DFT results

crystal & symmetry & method & cell length a [Å] & lattice parameter c [Å] & expt. \\
\hline
tetragonal PtHg$_2$ & P4/mmm, #123 & SCAN & 4.736 & 2.925 & a = 4.687, c = 2.913 Å (diffraction) \\